First-principles data

1. Pb4Se3S (Pm-3m): PET-OMAD-S (machine-learned potential) bulk elastic modulus 49 GPa
2. Pb5S4Se (Immm): DFT-PBE formation energy per atom -0.55 eV/atom
3. In2AlAs2Sb (P3m1), Hg substitutional on Al, sublattice concentration 1/4: DFT-PBEsol calculated electronic gap between occupied and empty levels 0.000 eV
4. Hf2CO (R-3m): DFT-PBEsol lowest optical-branch frequency at the BZ center (negative for an imaginary mode) 136.7 cm^-1
5. HfZrN2 (P-6m2), (11-20) facet, slab thickness = 7.9 Å: DFT-PBEsol γ_surf 2.84 J m⁻²
6. lanthanum yttrium oxide (LaYO3) (P3m1), (11-20) facet, slab thickness = 3.8 Å: DFT-PBE γ_surf 0.88 J m⁻²
7. W2S3Te (Imm2), neutral W vacancy (site 3 of 3), calculated in a cell of 24 atoms: PBE+D3(BJ) mean radial shift ⟨Δr⟩ of the defect's first neighbours (negative if inward) 0.020 Å, maximum host-atom displacement 0.116 Å
8. bcc molybdenum: PET-OMat-S (machine-learned potential) atomic volume 15.8 A^3/atom; vs measured: volume = 15.57 Å³/atom (diffraction)